First-principles data

Within DFT (PBE), the (100) surface of Ag2CuSn in Pmmn (4.7 Å film) is found to have a work function φ of 4.41 eV. Within DFT (PBE), Al1 Ga3 In2 N6 in Cm, No. 8 is found to have a mean atomic volume of 12.9 Å³ per atom. O3 Sn1 Zn1 in C2/m, No. 12 was studied in DFT (PBE), where its mean atomic volume equals 12.8 Å³ per atom. Li2Al2Se3S in Pm was studied in DFT (PBE), where its mean atomic volume equals 23.0 Å³ per atom. Ag1 In4 Ni6 Pd1 in Pmm2, No. 25 was studied in DFT (PBEsol), where its density of states N(E) averaged over approximately E_F ± 0.4 eV equals 0.752 states/eV per atom. Mg_Al in zinc-blende AlAs in F-43m, No. 216 (on 1 of 16 sublattice sites) was studied in DFT (PBE) (remark: doubtful), where its energy of substitution equals 0.79 eV. AgSe in C2/c was studied in DFT-LDA, where its mean atomic volume equals 19.9 Å³ per atom. Within PET-MAD-S 1.6 (machine-learned potential), the (11-20) surface of TlInS2-II in R-3m (3.8 Å film) is found to have a γ_surf of 0.21 J m-2. In experiments on In0.5Ga0.5N (alloy, wurtzite, P63mc), the band gap is 1.75 eV (film, 295 K, optical absorption). Ga1 In1 N2 in P3m1, No. 156 was studied in HSE06@PBE, where its theoretical smallest direct gap equals 1.358 eV. Within DFT (PBEsol), Ga_Al in Al2 Ni1 in I4/mmm, No. 139 (on 1 of 18 sublattice sites) is found to have a density of states N(E) averaged over approximately E_F ± 0.4 eV of 0.281 states/eV per atom. Y_Sr in C2 N2 S2 Sr1 in C2/c, No. 15 (on 1 of 4 sublattice sites) was studied in DFT (PBE) (remark: doubtful), where its total magnetic moment per cell equals 0.498 μ_B and its maximum local spin moment equals 0.135 μ_B. Bi_Se in Cd2 Hg1 Se1 Te2 in P3m1, No. 156 (on 1 of 4 sublattice sites) was studied in DFT (PBEsol), where its energy of substitution equals 2.02 eV. Within HSE06@PBE, an isolated sheet of B1 N1 in P-6m2, No. 187 (layer number N = 1) is found to have an E_vac − E_VBM of 6.64 eV. In the lab, SiO2 (quartz, P3121) shows a mean surface energy of 0.78 J/m² (powder). Within DFT (PBEsol), a (0001)-oriented surface of quartz (SiO2) in P3221, No. 154 (film thickness 5.5 Å) is found to have a γ_surf of 2.34 J m-2. Within PET-MAD-S 1.6 (machine-learned potential), F1 Ta1 V1 in Cm, No. 8 (remark: doubtful: it relaxed to a cell whose proportions differ from the given one's by over 8%) is found to have a G_Hill of 72.32 GPa, a modulus of elasticity (Hill average) of 187.0 GPa, a Poisson's ratio (Voigt–Reuss–Hill average) of 0.293, a speed of sound (longitudinal, polycrystalline) of 4.909 km s⁻¹, a shear sound speed (polycrystalline) of 2.655 km s⁻¹ and a Debye temperature from elastic wave velocities of 370.2 K. Within MACE-MPA-0+D3(BJ) (machine-learned potential), the anti-K2NiF4-type Ca4Bi2O(100) surface (film thickness 11.8 Å) is found to have a γ_surf of 0.96 J m-2. Within PET-OMAD-S (machine-learned potential), Ag4Cu3Al in Pmm2 is found to have a heat of formation of 0.00 eV per atom. When Pb (Fm-3m) is measured, the work function is 3.94 eV (contact potential). the hcp Pb(0001) surface in P63/mmc, No. 194 (film thickness 14.6 Å) was studied in DFT-LDA, where its work function φ equals 4.06 eV. cubic InN was studied in DFT (PBE), where its G_Hill equals 51.40 GPa, its modulus of elasticity (Hill average) equals 135.0 GPa, its C11 equals 157.7 GPa, its C12 equals 102.1 GPa, its C44 equals 77.52 GPa and its Poisson's ratio (Voigt–Reuss–Hill average) equals 0.313. Within optB88-vdW, Hf3As2S3 in P-62m is found to have a heat of formation of -1.27 eV per atom. Zr substituting for Ti (site 1 of 2) in Ti3TaSi8 in Cm (1 in 6) was studied in DFT (PBEsol), where its density of states N(E) averaged over approximately E_F ± 0.4 eV equals 0.339 states/eV per atom. Ga2 In1 Sb3 in I-4m2, No. 119 was studied in PET-MAD-S 1.6 (machine-learned potential) (remark: without LO-TO splitting), where its highest optical phonon frequency at Γ equals 212 cm⁻¹. An isolated sheet of Ga1 In1 Te2 was studied in DFT (PBEsol), where its conduction band minimum below the vacuum level equals 4.00 eV. In the lab, Pb1 Th1 (I41/amd) shows a volume of 29.15 Å³/atom (diffraction). Pb1 Th1 in R-3m, No. 166 was studied in r2SCAN meta-GGA, where its mean atomic volume equals 30.4 Å³ per atom. Si_i^{0} in Ge1 Si4 in R3m, No. 160 (Si-rich environment, 40 atoms per supercell) was studied in SCAN (remark: doubtful: it includes the strain energy of another functional's geometry), where its ΔE_f equals 4.18 eV. A sheet of InGaSe2 in C2/m (4 layers) was studied in r2SCAN+D3(BJ), where its E_vac − E_VBM equals 5.56 eV. Hf5TiN6 in P4/mmm was studied in r2SCAN meta-GGA, where its lattice parameter along the a axis equals 3.163 angstrom and its c-axis length equals 13.47 angstrom. In experiments on AlN (P63mc), the electron affinity is 1.9 eV. The (11-20) surface of wurtzite AlN in P63mc (7.8 Å film) was studied in HSE06 hybrid DFT, where its conduction band minimum below the vacuum level equals 2.60 eV. Within vdW-DF, an isolated sheet of As1 Bi1 Br1 Na1 in R3m, No. 160 (layer number N = 1) (remark: doubtful) is found to have an E_vac − E_VBM of 3.83 eV. Ga_Sn in C4 Si3 Sn1 in P-43m, No. 215 (on 1 of 8 sublattice sites) was studied in MACE-MPA-0 (machine-learned potential), where its energy of substitution equals -1.66 eV. Ga substituting for Ge in TiVSiGe in Pm (under -0.8% of biaxial strain in the (010) plane (on the ordered crystal's own axes), 1 in 6) was studied in DFT (PBEsol), where its lattice parameter along the a axis equals 2.778 angstrom, its unit-cell parameter b equals 3.708 angstrom, its c-axis length equals 5.601 angstrom, its mean distance between the dopant and its 12 nearest neighbours equals 2.738 angstrom and its relative variation of the volume per atom equals 0.227 %. Au2 Cu2 In3 Sn1 in P3m1, No. 156 was studied in DFT (PBEsol), where its heat of formation equals -0.13 eV per atom.